Computed values

Crystal, Space group, System, measured, Theory, Remark, Result
Cs5CuBi2, R-3m, -, -, HSE, -, calculated lowest direct band-gap energy E_dir 1.346 eV
SrPtPoO6, "P312, no. 149", "(11-20) facet, film 8.1 angstroms in thickness", -, HISS, -, calculated lowest direct band-gap energy E_dir 1.643 eV
SrAu2SiSe4, "I222, no. 23", "(100) facet, film 16.4 angstroms in thickness", -, PBEsol+D3, -, calculated lowest direct band-gap energy E_dir 1.191 eV
Cs2SnBrI3, "Immm, no. 71", "(100) facet, film 5.8 angstroms in thickness", -, r²SCAN, -, calculated lowest direct band-gap energy E_dir 1.989 eV
RhSbS3, P21/m, "sheet, 2 layers", -, r²SCAN+D3(BJ), -, calculated lowest direct band-gap energy E_dir 0.664 eV
BeZnS2, "Pmc21, no. 26", "(010) facet, film 18.8 angstroms in thickness", -, HSE, -, calculated lowest direct band-gap energy E_dir 4.284 eV
alpha-cristobalite GeO2, -, -, "GeO2 (rutile, P42/mnm): band gap = 4.6 eV", sX-LDA, -, calculated lowest direct band-gap energy E_dir 5.326 eV
Ga6PAs5, C2, -, -, DFT-LDA, -, calculated lowest direct band-gap energy E_dir 0.388 eV
Li2ZrO3, "Cmmm, no. 65", "(010) facet, film 14.2 angstroms in thickness", "bulk Li2ZrO3 (C2/c): smallest direct gap = 5.5 eV (powder, UV-vis diffuse reflectance)", r²SCAN, doubtful: the cell isn't fully relaxed, calculated lowest direct band-gap energy E_dir 4.642 eV
CaZrO3, R3c, -, -, HSEsol, -, calculated lowest direct band-gap energy E_dir 6.091 eV
wolframite-type ScNbO4, -, "(010) facet, film 5.7 angstroms in thickness", "ScNbO4 (P2/c): optical gap = 4.8 eV (from a fit with excitons, not a Tauc plot, at room temperature, by diffuse reflectance, on a powder)", HSE, -, calculated lowest direct band-gap energy E_dir 5.598 eV
MgZrNi2Bi2, "I-42d, no. 122", -, -, GGA-PBEsol, -, calculated lowest direct band-gap energy E_dir 0.228 eV
BaAgBiSe3, "P21/m, no. 11", -, -, HSE, -, calculated lowest direct band-gap energy E_dir 1.553 eV
CaZnSbH, R-3m, "(11-20) surface, 8.6 Å film", -, GGA-PBEsol, -, calculated lowest direct band-gap energy E_dir 1.065 eV
Sn5S2Se8, C2/m, "sheet, 2 layers", -, HSE06+D3, -, calculated lowest direct band-gap energy E_dir 1.602 eV
Sb2AsSe2, "C2/m, no. 12", "2D sheet, 1L", -, PBEsol+D3(BJ), -, calculated lowest direct band-gap energy E_dir 0.898 eV
Rb2KAt3, "P-3m1, no. 164", "(11-20) facet, film 10.4 angstroms in thickness", -, rev-vdW-DF2, -, calculated lowest direct band-gap energy E_dir 2.590 eV
Sr2PtNiO6, "R-3, no. 148", "(11-20) facet, film 8.3 angstroms in thickness", -, HSE, doubtful, calculated lowest direct band-gap energy E_dir 0.459 eV
ScSbSeTe2, "C2/m, no. 12", -, -, HISS+SOC, -, calculated lowest direct band-gap energy E_dir 1.567 eV; hole effective mass (harmonic mean over directions) 0.404 m_e
LiPoO2Br, "P21/m, no. 11", "(010) facet, film 8.2 angstroms in thickness", -, HSEsol, -, calculated lowest direct band-gap energy E_dir 3.754 eV
Hf3TiS8, "R-3m, no. 166", -, -, r²SCAN+D3(BJ), -, calculated lowest direct band-gap energy E_dir 0.864 eV
MgHgZn2Te4, P3m1, -, -, GGA-PBEsol, -, calculated lowest direct band-gap energy E_dir 0.458 eV
K2Pb2Ge2O7, "P-3, no. 147", "(10-10) facet, film 10.0 angstroms in thickness", -, HSE, -, calculated lowest direct band-gap energy E_dir 3.680 eV
K2PbSnAs2, "P3m1, no. 156", "(11-20) facet, film 4.2 angstroms in thickness", -, TM, -, calculated lowest direct band-gap energy E_dir 1.131 eV
CuInS2, "Pnma, no. 62", "(100) facet, film 6.4 angstroms in thickness", "bulk CuInS2 (tetragonal, I-42d): band gap = 1.5 eV (direct)", HSE, -, calculated lowest direct band-gap energy E_dir 2.252 eV
Hf2Pt2InSb, I-42d, -, -, HSEsol, -, calculated lowest direct band-gap energy E_dir 1.182 eV
Mg3SSe2, "Cc, no. 9", "(010) facet, film 6.2 angstroms in thickness", -, HSE, -, calculated lowest direct band-gap energy E_dir 3.795 eV
Al5P3Sb2, Imm2, "(100) surface, 4.1 Å film", -, HSE, -, calculated lowest direct band-gap energy E_dir 2.646 eV
wurtzite BP, -, "(10-10) facet, film 13.8 angstroms in thickness", "BP (F-43m): smallest direct gap = 4.25 eV (film, photo- and electroreflectance)", HSE06@PBE, -, calculated lowest direct band-gap energy E_dir 2.260 eV
RbGaPH, P3m1, -, -, HSE, -, calculated lowest direct band-gap energy E_dir 2.499 eV
InAl4Sb5, "I-4m2, no. 119", -, -, HISS+SOC, -, calculated lowest direct band-gap energy E_dir 1.596 eV; hole effective mass (harmonic mean over directions) 0.200 m_e
BaSnO3, "R-3, no. 148", -, "BaSnO3 (cubic perovskite, Pm-3m): smallest direct gap = 3.57 eV (single crystal, 300 K, STEM-EELS)", HSE12, -, calculated lowest direct band-gap energy E_dir 5.371 eV